DFT results

r²SCAN predicts that SrSnSeO$_6$ in No. 149 has an ε(0) of 10.
MACE-MPA-0 (machine-learned potential) gives SrInSnH in No. 156 a single-crystal elastic constant C44 of 27.34 GPa, a ν$_{VRH}$ of 0.257, a polycrystalline longitudinal sound velocity of 3.467 km s⁻¹, an aggregate shear-wave velocity V$_S$ of 1.982 km s⁻¹ and a Θ$_D$ (elastic) of 226.6 K.
PET-OMAD-S (machine-learned potential) gives W2B in I4/mcm (+4.5% uniaxial strain along [100]) (remark: without LO-TO splitting) a maximum zone-center phonon frequency (no LO-TO splitting) of 548 cm-1.
HSE gives Sr$_2$PdPtH$_8$ in No. 12 an atomic volume of 12 Å^3/atom.
HSE predicts that CsHgBiF$_6$ in No. 149 has an atomic volume of 24 Å^3/atom.
EAM (force field) gives Fe$_3$CoNi$_2$ in No. 123 a wavenumber of the lowest-lying optical phonon at the Brillouin zone centre (negative if imaginary) of 100.2 cm-1.
MS-B86bl predicts that rhombohedral BiFeO$_3$ (biaxially strained by -1% in the (10$\bar{1}$0) plane) has a calculated energy band gap of 1.6 eV.
HSE predicts that CuAu-ordered Ga$_{0.5}$Al$_{0.5}$N has a calculated energy band gap of 4.2 eV.
Experimentally, Rb2SnCl6 (Fm-3m) has a refractive index of 1.658 (at 589 nm). LDA gives vacancy-ordered double perovskite Rb$_2$SnCl$_6$ in No. 225 a wavenumber of the lowest-lying optical phonon at the Brillouin zone centre (negative if imaginary) of 27.71 cm-1, a mean high-frequency relative permittivity of 3.243, a directionally averaged long-wavelength refractive index of 1.801 and a birefringence Δn (n$_e$ − n$_o$) of 0.000.
HSE gives LaRuSi in No. 129 a calculated energy band gap of 0.0 eV.
HSE predicts that antifluorite Li$_2$Te in No. 225 ((001)-plane biaxial strain: -1.5%, cell clamped out of plane) has a calculated direct band gap of 4.160 eV, an E$_{strain}$ of 2.159 meV/atom and a half-trace of the in-plane stress tensor (compression negative) of -1.047 GPa.
r²SCAN predicts that BaSrBi$_2$S$_5$ in No. 8 ([100], [010] shear strain component = +1.2%) has a wavenumber of the lowest-lying optical phonon at the Brillouin zone centre (negative if imaginary) of 50.27 cm-1, a mean high-frequency relative permittivity of 8.318 and a directionally averaged long-wavelength refractive index of 2.884.
r2SCAN+D3(BJ) predicts that SnGe in F-43m (at 1.5 GPa) has a calculated energy band gap of 0.0 eV.
LDA gives Ca$_6$Mg$_2$O in No. 225 (remark: without LO-TO splitting) a maximum zone-center phonon frequency (no LO-TO splitting) of 261 cm-1.
MS-B86bl gives LiTiPtTl in No. 216 an enthalpy of formation of -0.5 eV/atom.
As measured, unstrained ZnO (P63mc) has a volume of 11.90 Å³/atom (298 K, diffraction). HISS gives ZnO (uniaxial [11$\bar{2}$0] strain of -1%) an atomic volume of 12 Å^3/atom.
r²SCAN predicts that LiLuSiCO$_6$ in No. 146 has a density ρ of 4.596 g cm⁻³, a mean distance to the closest neighbouring atom of 1.563 Å, a lattice parameter along the a axis of 5.032 Å, a length of lattice vector c of 15.71 Å, a mean C–neighbor distance (3 nearest neighbors) of 1.290 Å and a mean Si–neighbor distance (3 nearest neighbors) of 1.565 Å.
Experiment gives YInO3 (P63cm) a band gap of 3.8 eV (powder, diffuse reflectance edge). HSE predicts that YInO$_3$ in No. 194 has a calculated energy band gap of 3.6 eV.
Measurements on unstrained Bi3S3O2 (I4/mmm) find a volume of 20.31 Å³/atom (diffraction). r2SCAN+D3(BJ)-ATM predicts that Bi$_3$S$_3$O$_2$ in No. 139 (uniaxial [100] strain of +3%) has an atomic volume of 21 Å^3/atom.
GGA-PBEsol predicts that LiHfPdGa in No. 216 has a wavenumber of the lowest-lying optical phonon at the Brillouin zone centre (negative if imaginary) of 160.2 cm-1, a mean high-frequency relative permittivity of 19.48, a directionally averaged long-wavelength refractive index of 4.414 and a birefringence Δn (n$_e$ − n$_o$) of 0.000.
In the lab, unstrained Bi2O3 (β, tetragonal, P-421c) shows a band gap of 2.58 eV. GW (G0W0 from r2SCAN) gives HP-Bi2O3 in P31c (+1.6% biaxial strain in the (0001) plane) a calculated direct band gap of 2.484 eV.
GGA-PBEsol predicts that IrRh in No. 187 has an electron-phonon resistivity at 300 K of 9 μΩ·cm.
r²SCAN gives Ag$_2$SiTe$_3$ in No. 36 an atomic volume of 30 Å^3/atom.
PBEsol+D3(BJ) predicts that InB$_3$Sb$_2$As$_2$ in No. 38 has a calculated energy band gap of 0.0 eV.
Measurements on As2Se3 (monoclinic, P21/c) find a formation enthalpy of -102.5 kJ/mol (298.15 K). r2SCAN-L predicts that As2Se3 in P-3m1 (remark: doubtful: it includes the strain energy of another functional's geometry) has an enthalpy of formation of -0.1 eV/atom.
PET-OMat-S (machine-learned potential) gives Ta$_2$W$_2$Al in No. 139 a single-crystal elastic constant C44 of 84.57 GPa, a ν$_{VRH}$ of 0.333, a polycrystalline longitudinal sound velocity of 4.608 km s⁻¹, an aggregate shear-wave velocity V$_S$ of 2.305 km s⁻¹ and a Θ$_D$ (elastic) of 300.5 K.
GGA-PBEsol gives Ca2Pd2Zn in Immm an electron-phonon resistivity at 300 K of 8 μΩ·cm.
r²SCAN predicts that Y$_2$S$_2$Se in No. 71 (remark: without LO-TO splitting) has a maximum zone-center phonon frequency (no LO-TO splitting) of 309 cm-1.
As measured, unstrained Pb0.5Sn0.5Te (alloy, cubic rocksalt, Fm-3m) has a highest zone-centre phonon of 41.13 cm⁻¹ (300 K, inelastic neutron scattering). r²SCAN predicts that PbSnTe$_2$ in No. 160 (uniaxial [1$\bar{1}$00] strain of +1.2%) (remark: without LO-TO splitting) has a maximum zone-center phonon frequency (no LO-TO splitting) of 138 cm-1.
MACE-MPA-0+D3(BJ) (machine-learned potential) gives Na$_2$In$_2$OSe$_3$ in No. 5 an enthalpy of formation of -1.0 eV/atom.
SG4 predicts that TiIrGeSi in No. 99 has a near-Fermi-level density of states (DOS, window half-width ≈ 0.2 eV) of 0.563 states/eV per atom and a Fermi velocity averaged over the Fermi surface of 3.694 10⁵ m/s.
TM predicts that ordered AcAl$_{0.5}$In$_{0.5}$Te$_2$ in No. 6 has a CBM effective mass of 0.31 m_0.